When α-Zr2N2S (-1% equibiaxial strain in (0001)) is calculated with PBEsol, the cell volume per atom is 14.1 Å³/atom. Experimentally, unstrained Zr2N2S (P-3m1) has a volume of 14.43 Å³/atom (diffraction).
We ran PBEsol on HSE06 bands + SOC on rock-salt strontium monosulfide (Fm-3m) (uniaxial strain ∥ [001]: -0.5%) and found that its directionally averaged electron mobility at 300 K is 56.37 cm2/V·s, its longitudinal electron mobility (parallel to stress, 300 K) is 55.89 cm2/V·s and its electron mobility μe at 300 K averaged over directions normal to the stress axis is 56.60 cm2/V·s.